Simulation summary

formula & space group & system & functional & remark & result & measured \\
\hline
ordered In₀.₅Al₀.₅Se & No. 166 & - & SevenNet-0 (machine-learned potential) & - & C44 14.68 GPa; ν_H 0.312; v_L (polycrystal) 3.511 km/s; polycrystalline transverse sound velocity 1.835 km/s; Debye temperature (elastic) 212.8 K & - \\
Ca₂HFBr₂ & No. 115 & - & DFT-PBEsol & doubtful: it relaxed to a cell whose proportions differ from the given one's by over 8% & heat of formation -2.3 eV atom⁻¹ & - \\
Ta11Cr & Cmmm & at 12 GPa & DFT-PBEsol & - & near-Fermi-level density of states (DOS, window half-width ≈ 0.4 eV) 1.188 states/eV per atom & - \\
C₁₂H₁₂O₄ & No. 12 & - & HSE06+D3(BJ) & without LO-TO splitting & highest phonon wavenumber at q = 0 (without LO–TO splitting) 3190 1/cm & - \\
PtF₄ (platinum(IV) fluoride) & No. 109 & uniaxially strained by +1.5% along [110], zero transverse strain & hybrid DFT (HSE06) & - & calculated E_g 3.4 eV & - \\
Cu₃AsS₄ & No. 215 & - & DFT (LDA) & - & near-Fermi-level density of states (DOS, window half-width ≈ 0.2 eV) 0.320 states/eV per atom & - \\
Cs₂TeO₃ (caesium tellurite) & No. 150 & - & PET-OMAD-S (machine-learned potential) & - & volume 26 A^3/atom & - \\
Heusler Co₂MnGa & - & - & PBEsol+DMFT & - & largest long-lived d-shell local moment in the paramagnetic state 3.238 Bohr magnetons; largest equal-time local magnetic moment of any d shell 3.461 Bohr magnetons & - \\
ScGe₂BiTe₅ & No. 156 & biaxial ε_∥ = -2%, (0001) plane & B1WC & - & calculated E_g^dir 1.265 eV & - \\
BC8 carbon & - & - & LCBOP (force field) & - & E − E(C2/m) 647.9 meV atom⁻¹ & - \\
ordered K₁.₅Rb₁.₅H₂Cl & No. 5 & - & vdW-DF2 & doubtful & hole effective mass (harmonic mean over directions) 2.705 m₀ & - \\
YBO2Se & Cmc21 & +1.2% uniaxial strain along [010] & hybrid DFT (HSE06) & - & calculated E_g 3.4 eV & unstrained YBO2Se (Cmc21): band gap = 3.45 eV (optical) \\
CaLaIrZn & No. 38 & -0.75% uniaxial strain parallel to [001] & PET-OMat-S (machine-learned potential) & - & volume 25 A^3/atom & - \\
Sr₂Ti₂O₅ & No. 123 & - & LAK & - & near-Fermi-level density of states (DOS, window half-width ≈ 0.2 eV) 0.264 states/eV per atom & - \\
BaMg₂As₂O₈ & No. 148 & - & DFT (r2SCAN) & - & volume 13 A^3/atom & - \\
Cd₃BeS₂Te₂ & No. 6 & biaxial ε_∥ = -0.75%, (001) plane & DFT (r2SCAN) & - & CBM effective mass 0.17 m₀ & - \\
Cs₅AuO₂Te & No. 123 & - & DFT-PBEsol & - & heat of formation -1.1 eV atom⁻¹ & - \\
LaGdNi₄Ga₂ & No. 187 & at 4 GPa & DFT-PBEsol & - & net magnetic moment μ 0.9 Bohr magnetons per atom & - \\
V₄CdO₁₀ & No. 38 & +1.5% uniaxial strain parallel to [001] & PBEsol+DMFT & - & largest long-lived d-shell local moment in the paramagnetic state 1.021 Bohr magnetons; largest equal-time local magnetic moment of any d shell 1.623 Bohr magnetons & - \\
CoPd₅ & No. 187 & biaxial ε_∥ = +0.8%, (0001) plane & DFT-PBEsol & doubtful & magnetocrystalline anisotropy energy (positive for an easy axis) 0.067 meV atom⁻¹; uniaxial magnetocrystalline anisotropy constant K_u (positive for easy axis) 0.757 MJ/m³ & - \\
Ge₃Sn₆C & No. 160 & - & PET-OMAD-S (machine-learned potential) & - & bulk modulus B_0 53 GPa & - \\
Ca2BiTaO6 & C2/m & - & MACE-MPA-0+D3(BJ) (machine-learned potential) & - & Voigt–Reuss–Hill shear modulus 50.92 GPa; VRH-averaged elastic modulus E 136.1 GPa; ν_H 0.337; v_L (polycrystal) 5.564 km/s; polycrystalline transverse sound velocity 2.762 km/s; Debye temperature (elastic) 382.2 K & - \\
Ne & Im-3m & - & HSE06+D3 & - & CBM effective mass 0.77 m₀ & Ne (solid, Fm-3m): electron mass = 0.5 m_e (from Wannier series of methyl iodide impurity, impurity absorption spectra) \\
La₄Pd₃Rh & No. 2 & - & rMS-RPBEl & - & near-Fermi-level density of states (DOS, window half-width ≈ 0.4 eV) 0.692 states/eV per atom & - \\